With DFT-HSE06, we obtain for rhombohedral ScInF6 (#148) a theoretical lowest direct bandgap of 8.37 eV. In the lab, LiGaS2 (Pna21) shows a band gap of 3.93 eV (300 K, optical absorption) and an optical gap of 4.02 eV (at 80 K, from a Tauc plot of absorption, on a single crystal). With DFT-HSE06, we obtain for LiGaS2 (Pna21) a theoretical lowest direct bandgap of 4.24 eV and a theoretical band-gap energy (incl. SOC) of 4.22 eV.